With MACE-MPA-0 (machine-learned potential), we obtain for NaTi2PbO6 (No. 15) a volume of 15.6 Å³ per atom.
Calculations on Hg2Cd4S3Se3 (No. 156) ((0001) plane strained biaxially by +0.8%) with Stillinger-Weber (force field) yield a volume of 26.6 Å³ per atom.
Calculations on PdSe2 (No. 205) (external pressure of 10 GPa) with PET-MAD-S 1.6 (machine-learned potential) yield a volume of 18.4 Å³ per atom. Experimentally, PdSe2 (Pbca) at ambient pressure has a volume of 21.20 Å³/atom (diffraction).
With HSE06+D3, we obtain for TlGaSSe (No. 156) (uniaxial strain ∥ [1-100]: +2.25%) a volume of 26.4 Å³ per atom.
Calculations on PbGe3C2 (No. 156) ((11-20) plane strained biaxially by -2.25%) with PBEsol yield a volume of 17.2 Å³ per atom.
Calculations on CaPb2Te3 (No. 12) with HSE06 yield a volume of 34.1 Å³ per atom.
Calculations on PdPtSi2 (No. 99) with PBEsol yield a volume of 14.2 Å³ per atom.
With CHGNet 0.3.0 (machine-learned potential), we obtain for CaIrO3 (No. 182) ((0001) plane strained biaxially by +1%) a volume of 14.2 Å³ per atom. Experiment gives unstrained CaIrO3 (Cmcm) a volume of 11.30 Å³/atom (100 K, diffraction).